Computed values

Cl3FeRb in P6_3/mmc, -1% biaxial strain in the (0001) plane
functional: HSEsol
magnetic moment: 0.80 μB per atom

In$_{2}$Fe$_{3}$ in No. 166
functional: PW91
magnetic moment: 1.25 μB per atom

FeNi in No. 166, ε$_{biax}$ = +0.5% in the (0001) plane
functional: DFT (r2SCAN)
magnetic moment: 1.74 μB per atom
experiment: unstrained Fe0.5Ni0.5 (alloy, Fm-3m): saturation moment per atom = 1.65 μB (magnetisation)

Mn$_{2}$Ni$_{3}$O$_{7}$ in No. 36
functional: DFT (r2SCAN)
magnetic moment: 0.86 μB per atom

CuNi$_{2}$Co in No. 10
functional: DFT (LDA)
magnetic moment: 0.71 μB per atom

MnS2 in Fd-3m, +1.5% uniaxial strain along [111]
functional: SCAN
magnetic moment: 0.99 μB per atom

Pb2FeTaO6 in Pmm2
functional: DFT (PBE)
remark: not the ground state
magnetic moment: 0.45 μB per atom

Cu3Au-type Pt$_{3}$Mn
functional: DFT (PBE)
magnetic moment: 1.09 μB per atom
experiment: saturation moment per atom = 1.03 μB (Cu3Au type, 77 K)